Formula; Space group; Case; measured; Theory; Remark; Result
TiCu₂Al; Fm3̄m; +2% biaxial strain in the (110) plane, other dimensions held; -; r²SCAN+D3(BJ)-ATM; -; "DOS near E_F (about ±0.2 eV) 0.411 states/eV per atom; average Fermi velocity 5.189 10⁵ m/s; strain-induced change in total energy 11.53 meV atom⁻¹; average of the two in-plane principal stresses (tension taken as positive) 6.660 GPa"
Ga₂AlP₂Sb; Cm; on the lattice of Ga2AlP2As; -; DFT-HSE06; -; calculated band gap 1.28 eV
BaZnF4; Cmcm; -; BaZnF4 (Cmc21): refractive index = 1.5215 (single crystal, greatest principal value, along c axis (A21am setting)); DFT-PBEsol; -; "softest optical mode frequency at q = 0 (negative if unstable) -97.07 1/cm; mean electronic dielectric constant ε_∞ 2.616; static refractive index n(0) averaged over directions 1.617"
KTl₂TaO₄; Cm; -; -; DFT-HSE06; -; E_f -1.87 eV/atom
Cu2ZnHfS4; I-42m; +0.8% biaxial strain in the (001) plane; -; HSE12s+SOC; -; calculated band gap 2.51 eV
PtAg₃; Pm3̄m; -; -; PET-OMAD-S (machine-learned potential); -; average volume per atom 16.1 Å^3/atom
Sr₂CuInO₃Se; P4/nmm; -; -; HISS+SOC; -; average volume per atom 16.7 Å^3/atom
TiP-type zirconium monoarsenide; -; -; resistivity = 393 μΩ cm (powder, 300 K, four-lead); DFT-PBEsol; -; bulk resistivity at room temperature 30.9 micro-ohm cm
Ta4NiCo; I422; +1.5% uniaxial strain along [001], other dimensions held; -; DFT-r2SCAN; -; DOS near E_F (about ±0.2 eV) 0.904 states/eV per atom
CsCaP; P4/nmm; -; -; r²SCAN+D4; without LO-TO splitting; highest-frequency Γ mode without LO–TO splitting 247 1/cm
V2AgPd5; I4/mmm; -; -; SevenNet-l3i5 (machine-learned potential); "not the ground state; without LO-TO splitting"; highest-frequency Γ mode without LO–TO splitting 243 1/cm
AgRhSnS₄; Imma; -; -; DFT-r2SCAN; -; m_h* (harmonic average over directions) 0.779 m_e
BaCF; C2/m; -; -; DFT-PBEsol; -; static dielectric constant 9.0
Cs₂Sb₂SSe₃; P1; -; -; DFT-HSE06; -; average volume per atom 41.1 Å^3/atom
CoAlGe; P4/nmm; -1% biaxial strain in the (110) plane; -; DFT-r2SCAN; -; net magnetic moment μ 0.19 μB/atom
Ba₂SrS₃; P3̄m1; -; -; EV93; -; "mean electronic dielectric constant ε_∞ 4.343; static refractive index n(0) averaged over directions 2.084; birefringence n_∥ − n_⊥ relative to the optic axis 0.004"
SnSi₃; Imm2; -0.8% uniaxial strain along [001]; -; mBEEF; -; "strain-induced change in total energy 0.652 meV atom⁻¹; uniaxial stress σ (positive in tension) -1.104 GPa"
HfZrTiN₃; P6̄m2; -; -; DFT-HSE06; doubtful: it includes the strain energy of another functional's geometry; E_f -1.72 eV/atom
Cd₂Pb₂AsP₂Sb; C2; -; -; PET-OMat-S (machine-learned potential); -; softest optical mode frequency at q = 0 (negative if unstable) 38.34 1/cm
ZnIr2S4; Fd-3m; -; -; PET-OMAD-S (machine-learned potential); -; bulk modulus B_0 113 GPa
LaZn₃Al; I4mm; -; -; DFT (LDA); -; E_f -0.39 eV/atom
MgCd₂SeTe₂; Cm; at 8 GPa; -; GW (G0W0 from r²SCAN); -; calculated band gap 2.67 eV
InGaY₂N₄; R3m; +2.4% uniaxial strain along [11-20]; -; DFT-r2SCAN; -; calculated band gap 1.03 eV
In₃AlAs₂P₂; P3m1; -; -; PET-OMat-S (machine-learned potential); -; average volume per atom 26.4 Å^3/atom
Ga2Se3; Imm2; on the lattice of Ga2S3; unstrained Ga2Se3 (phase not stated): band gap = 1.98 eV; DFT-r2SCAN; -; calculated band gap 1.33 eV
GaSiP; R3m; -; -; DFT (LDA); doubtful: it includes the strain energy of another functional's geometry; E_f -0.25 eV/atom
tantalum monosulfide; P6̄m2; -; -; DFT-HSE06; -; calculated band gap 0.00 eV
NbCo₂Ni; P4/mmm; -; -; r²SCAN-L; -; net magnetic moment μ 0.21 μB/atom
BaCaIrAgN; Imma; -; -; DFT-PBEsol; -; E_f -0.49 eV/atom
Lu₂Rh₂Sb; Immm; on the lattice of La2Rh2Sb; -; HISS+SOC; -; calculated band gap 0.00 eV
CdTi₂C; Cm; -; -; vdW-DF-C09; -; calculated band gap 0.00 eV
MgBi2O6; P42/mnm; +3% uniaxial strain along [001]; -; PET-OMat-S+D3(BJ) (machine-learned potential); -; "strain-induced change in total energy 6.930 meV atom⁻¹; uniaxial stress σ (positive in tension) 5.607 GPa"